NaCa2SbS4 in Fmm2 by r2SCAN meta-GGA => density 3.13 g/cm³, cohesive energy 4.08 eV per atom
KPt(CN)3 in C2 by HSE06 hybrid DFT => calculated band-gap energy 4.65 eV
Ba3VPt4 in I-43m by r2SCAN meta-GGA (remark: the magnetic order is undecided) => maximum local magnetic moment 1.84 μ_B, magnetisation μ0M 0.00 T, spin polarization ratio at the Fermi energy (absolute value) 0.0 %, energy by which FM order is favored over the best competing order -1 meV per magnetic atom
GaAlO3 in R3m by r2SCAN meta-GGA => V/N 9.5 Å³ per atom
KZnP in P63/mmc by r2SCAN+rVV10 => density 3.16 g/cm³, decomposition energy ΔEd (compound minus competing phases) -103 meV atom⁻¹, cohesive energy 2.63 eV per atom
Te2O3F2 in Pmn21 by r2SCAN+D4 => lowest optical phonon frequency at Γ 18 1/cm, top of the phonon spectrum at Γ with the LO–TO correction applied 818 1/cm, smallest eigenvalue of the total (electronic + ionic) static dielectric tensor 7.37
ZnO2 in Pa-3 by r2SCAN meta-GGA => bulk modulus K 164 GPa; vs measured: ZnO2 (Pa-3): bulk modulus 174 GPa (nanostructure, compression to 36 GPa at room temperature)
Ir2S3 in Pbcn by r2SCAN meta-GGA => E_form -0.51 eV per atom; vs measured: formation enthalpy -234 kJ/mol
LiCaHg2 in Fm-3m by r2SCAN meta-GGA => net magnetic moment μ 0.00 μ_B/atom
CaMg2Ag in Cmcm by DFT (PBEsol) => V/N 24.1 Å³ per atom
NaHoIn6 in Fm-3m by r2SCAN meta-GGA => decomposition energy ΔEd (compound minus competing phases) 18 meV atom⁻¹, D(EF) 0.46 per eV per atom
HgAlS2 in C2/m by the Bethe-Salpeter equation (on r2SCAN's bands) => Bethe-Salpeter binding energy Eb of the first singlet exciton 0.437 eV, energy of the first bright exciton relative to the lowest singlet exciton 0.000 meV, total oscillator strength density of the lowest-lying bright exciton 2.72 per nm³, oscillator strength of the first bright exciton along its strongest polarization direction 8.1 per nm³, singlet–triplet exchange splitting of the lowest exciton 364.3 meV
alpha-hafnium chloronitride by PBE+D3 => net magnetic moment μ 0.00 μ_B/atom
NaMgPdH6 in F-43m by r2SCAN meta-GGA => density 3.39 g/cm³, decomposition energy ΔEd (compound minus competing phases) 139 meV atom⁻¹, cohesive energy 2.44 eV per atom, D(EF) 0.19 per eV per atom
Cs3(PF6)2I in R-3c by r2SCAN+rVV10 => V/N 20.7 Å³ per atom
Y3SbTe3 in Pm-3m by r2SCAN+rVV10 => density 5.57 g/cm³, cohesive energy 4.85 eV per atom, D(EF) 0.054 per eV per atom
BaIn6Sb2 in P4/mmm by r2SCAN meta-GGA => net magnetic moment μ 0.00 μ_B/atom
sodium aluminium sulfate in C2/m by r2SCAN meta-GGA => electronic part of the relative permittivity (εel) 2.40, lowest optical phonon frequency at Γ 80 1/cm, top of the phonon spectrum at Γ with the LO–TO correction applied 1334 1/cm, wavenumber of the lowest infrared-active vibration 80 1/cm, zero-frequency birefringence 0.91
Sc2SF2 in P-3m1, wavelength: 633, thickness: 10 by PBEsol, from the optical spectrum => Drude plasma frequency 2.80 eV
Li5NBr2 in Immm by r2SCAN+rVV10 => E_form -1.12 eV per atom
BST 50/50 in R3m by DD-RSH-CAM with spin-orbit coupling => calculated band-gap energy 4.68 eV; vs measured: Ba0.5Sr0.5TiO3 (alloy, Pm-3m): optical gap 3.05 eV (film, spin-coated at 5500 rpm on Si, annealed at 850 C, Tauc plot from reflectance)
vacancy-ordered double perovskite rubidium hexabromopalladate(IV) by r2SCAN+rVV10 => V/N 30.4 Å³ per atom; vs measured: volume 27.94 Å³/atom (diffraction)
Zn3Al4Zr3N10 in R3m, gap: HSE06, wavelength: 589, thickness: 500 by an independent-particle absorption spectrum (r2SCAN, shifted to HSE06's gap) => calculated energy of the absorption threshold above the fundamental gap 1.08 eV, n at 589 nm 2.56, birefringence (λ = 589 nm) 0.092
umangite (Cu3Se2), wavelength: 633, thickness: 200 by r2SCAN, from the optical spectrum => Drude plasma frequency 2.20 eV